Calculated properties

Crystal & Symmetry & Case & measured & Theory & Result \\
\hline
CN2S2Cl2 & Pbca & - & - & rev-vdW-DF2 & total magnetic moment per atom 0.0 μ_B/atom \\
lanthanum lutetium oxide LaLuO$_3$ & R3c & - & - & PBE0 & total magnetic moment per atom 0.0 μ_B/atom \\
Nb-Al compound Nb$_2$Al & I4/mmm & treated as non-magnetic & - & r²SCAN & G 48 GPa; Young's modulus 131 GPa \\
rubidium lead bromide RbPb$_2$Br$_5$ & I4/mcm & - & volume = 32.05 Å³/atom (diffraction) & r²SCAN+rVV10 & average volume per atom 32 Å³ per atom \\